Calculated properties

formula & space group & system & method & remark & EA [eV] & experiment \\
\hline
orthorhombic TaYO₄(110) surface & Pmn2₁, no. 31 & 9.7 Å slab & TASK & doubtful: the cells may differ in a second way, such as a distortion that only some of them made, so their differences needn't come from the stated change & 1.46 & - \\
GaAl2PSb2 & Imm2 & (100) surface, 4.2 Å film & GGA-PBEsol & - & 3.79 & - \\
monoclinic Ge₃AsP₂ & C2/m, no. 12 & two-dimensional crystal, thickness of 2 layers & rVV10 & - & 4.29 & - \\
trigonal HgCd₂SSe₂(112̄0) surface & P3m1, no. 156 & 8.5 Å slab & vdW-DF-cx & - & 4.61 & - \\
tetragonal ordered Ge₀.₆Si₀.₄(001) surface & I4₁/amd, no. 141 & d_slab = 7.0 Å, hydrogen termination & optPBE-vdW & - & 3.40 & - \\
trigonal ScNa₃Br₆(0001) surface & P3̄1c, no. 163 & 19.4 Å slab & r²SCAN & - & 4.34 & - \\
orthorhombic ZnP₂(100) surface & Pna2₁, no. 33 & 18.4 Å slab & PBEsol+D3(BJ) & - & 3.71 & - \\
orthorhombic SrBaSi(100) surface & Pnma, no. 62 & 16.8 Å slab & LDA & - & 0.67 & - \\
Si5CGe4 & Cm & (010) surface, 3.7 Å film & N12-SX & doubtful: this k-mesh is coarse for a metal & 4.10 & - \\
monoclinic Ga₂S₂Te(010) surface & Cc, no. 9 & 13.9 Å slab & r2SCAN+D4 & - & 4.33 & - \\
RbReO4 & I41/a & (001) surface, 6.5 Å film & r²SCAN & - & 2.93 & - \\
tetragonal HgAg₂Br₄(101) surface & I4̄2m, no. 121 & 5.4 Å slab & r2SCAN+SOC & - & 4.19 & - \\
monoclinic Pb₂SrO₂Cl₂ & C2/m, no. 12 & two-dimensional crystal, 1L & rVV10 & - & 3.33 & - \\
monoclinic NbAlO₄(110) surface & - & 10.7 Å slab & HSE06 & - & 3.09 & - \\
tetragonal SnS(100) surface & I4/m, no. 87 & 5.5 Å slab & r²SCAN & - & 3.71 & SnS (orthorhombic (GeS-type, Pnma)): electron affinity 3.78 eV ((100) face, photoemission plus optical absorption) \\
KNa2Sb & Fm-3m & (110) surface, 10.9 Å film & GGA-PBEsol & - & 2.68 & KNa2Sb (cubic, Fm-3m): electron affinity 1 eV (p-type) \\